Task: estimate the PBE result for SiGe (Cm).
Answer: volume 22.0 Å³/atom

Measurements on unstrained NiO (Fm-3m) find a band gap of 3.6 eV.
Q: What does PBEsol give for NiO (Fm-3m) (+2% biaxial strain in the (001) plane, other dimensions held) (remark: not the ground state)?
A: The calculated band gap is 0.00 eV.

Experiment gives CaMg2N2 (P-3m1) a = 3.54, c = 6.091 Å.
Task: estimate the PBE result for CaMg2N2 (P-3m1).
Answer: lattice constant a 3.556 Å, lattice constant c 6.119 Å, density 2.892 g/cm³ and mean distance to the nearest neighbour 2.229 Å

Q: What does HSE06@PBE give for HZO (HfZrO<sub>4</sub>) (P-4m2) (+1.2% biaxial strain in the (001) plane)?
A: The calculated band gap is 6.03 eV.

Task: estimate the PBEsol result for La3FeAl2O9 (P4/mmm) (-2.4% biaxial strain in the (001) plane).
Answer: lattice constant a 3.684 Å, lattice constant c 11.60 Å, density 7.069 g/cm³, mean distance to the nearest neighbour 2.010 Å, shortest distance from O to its first shell of neighbours 1.842 Å and longest distance from O to its first shell of neighbours 1.965 Å

Q: What does GLLB-SC give for CdZnS<sub>2</sub> (P-4m2)?
A: The hole mass (harmonic mean over directions) is 0.397 m_e.

In the lab, unstrained RbZnF3 (P63/mmc) shows a volume of 14.50 Å³/atom (diffraction).
Task: estimate the PET-OMAD-S (machine-learned potential) result for cubic perovskite rubidium zinc fluoride (+2% biaxial strain in the (110) plane).
Answer: volume 14.2 Å³/atom

Q: What does MACE-MPA-0 (machine-learned potential) give for ScBa<sub>2</sub>BiO<sub>6</sub> (Fm-3m) (P4/mmm order with 100% unlike pairs)?
A: The bulk modulus is 116 GPa.

Task: estimate the PBE result for Sc<sub>2</sub>Co<sub>3</sub>Ga<sub>9</sub> (Cmcm).
Answer: lattice constant a 12.57 Å, lattice constant b 7.272 Å and lattice constant c 9.238 Å

Q: What does PBE give for KNaTa<sub>2</sub>S<sub>6</sub> (P4/mmm) (at 4 GPa)?
A: The calculated band gap is 0.00 eV.

Q: What does PET-MAD-S 1.6 (machine-learned potential) give for NbMoN<sub>2</sub> (P-3m1)?
A: The formation energy is -0.83 eV/atom.

Experimentally, unstrained BaTiO3 (perovskite, P4mm) has a band gap of 3.22 eV.
Q: What does HSE06 give for tetragonal perovskite barium titanate (-0.5% biaxial strain in the (001) plane)?
A: The calculated band gap is 3.18 eV.

Q: What does LDA give for CaCo<sub>2</sub>O<sub>4</sub> (Cmcm)?
A: The density is 5.838 g/cm³, the mean distance to the nearest neighbour is 1.921 Å, the lattice constant a is 2.897 Å, the lattice constant b is 9.328 Å, the lattice constant c is 9.345 Å and the shortest distance from Co to another atom is 1.834 Å.

Q: What does PBE give for TaNb<sub>4</sub>N<sub>5</sub> (P-6m2) (+2% uniaxial strain along [11-20])?
A: The density of states within about 0.2 eV of the Fermi level is 0.093 states/eV per atom.

Q: What does PET-OMat-S (machine-learned potential) give for ReMn<sub>2</sub>Sn (Fm-3m)?
A: The bulk modulus is 226 GPa.

Task: estimate the PBEsol result for Ga<sub>4</sub>Sb<sub>3</sub>N (P-43m).
Answer: density of states within about 0.2 eV of the Fermi level 0.448 states/eV per atom